crystal, symmetry, case, measured, theory, volume [Å^3/atom]
KHg, P-1, +3% biaxial strain in the (001) plane, unstrained KHg (P-1): volume = 36.73 Å³/atom (diffraction), GGA-PBEsol, 37